Simulation summary

Q: What does DFT (LDA) give for TlAlF$_4$ (I4/mcm) (remark: doubtful: it includes the strain energy of another functional's geometry)?
A: The formation energy per atom is -3.13 eV atom⁻¹.

Task: estimate the DFT-r2SCAN result for Si$_3$GeSn$_2$ (P3m1).
Answer: V/N 24.9 Å³ per atom

Task: estimate the WC result for Ag3Sn (Pm-3m).
Answer: bulk modulus B$_0$ 102 GPa

Q: What does PET-MAD-S 1.6 (machine-learned potential) give for Sc$_5$N$_4$P (I4/m) ((001) in-plane biaxial strain of +2.25%, no out-of-plane cell relaxation)?
A: The strain energy is 15.92 meV/atom and the mean in-plane normal stress in the tension-positive convention is 8.338 GPa.

Q: What does TPSS give for rock-salt SiC ((001) plane strained biaxially by +3%)?
A: The electronic density of states near the Fermi level (within about 0.2 eV) is 0.135 states/eV per atom.

Task: estimate the DFT-r2SCAN result for SnO$_2$ (P3$_2$21).
Answer: V/N 16.7 Å³ per atom
As measured, SnO2 (P42/mnm) has a volume of 11.92 Å³/atom (diffraction).

Q: What does DFT-r2SCAN give for CaBiO3 (P21/c)?
A: The formation energy per atom is -2.03 eV atom⁻¹.

Task: estimate the EAM (force field) result for FeCoNi$_2$ (R$\bar{3}$m).
Answer: V/N 11.1 Å³ per atom